Computed values

Formula; Symmetry; Functional; Static permittivity; experiment
Zn2PoO3Br2; Pccn; r2SCAN+rVV10; 12; -
O3-NaScO2; R-3m; DFT (r2SCAN); 15; -
Li2AgBiBr6; C2; r2SCAN+rVV10; 12; -
Ra2AuSb; Fm-3m; DFT (r2SCAN); 24; -
antiperovskite Sr3SbN; Pm-3m; r2SCAN+rVV10; 27; -
Cu2SiSe3; Cc; r2SCAN+rVV10; 12; -
YBi2S4Br; C2/m; r2SCAN+rVV10; 44; -
Na2PdS2; Cmc21; DFT (r2SCAN); 11; -
Sr2ZnAs2; Pmmn; r2SCAN+rVV10; 18; -
SmVO4; I41/amd; DFT (r2SCAN); 11; static permittivity = 11.7 (polycrystal, 96% dense, microwave dielectric measurement)
Na3AsS3; P213; DFT (r2SCAN); 10; -
Cs2NaBiBr6; I4/m; r2SCAN+rVV10; 8; -
HoCuSnCl6; R3; DFT (PBEsol); 13; -
antiperovskite Mg3AsN; Pm-3m; r2SCAN+rVV10; 29; -
LiY3SiSe6S; P21; r2SCAN+rVV10; 17; -
RbVTeO6; C2; DFT (r2SCAN); 31; -
Ag3Ir(CN)6; P-31m; DFT (r2SCAN); 4; -
zircon-type ErPO4; -; DFT (r2SCAN); 8; -
SrCdSbH; P3m1; DFT (r2SCAN); 19; -
Na5NpO6; C2/m; DFT (r2SCAN); 11; -
beta-TeO3; -; DFT (r2SCAN); 13; -
LiTiNiIn; F-43m; DFT (r2SCAN); 35; -
SmBiV2O8; I-4; DFT (r2SCAN); 49; -
AuSCl; P21/c; r2SCAN+D4; 8; -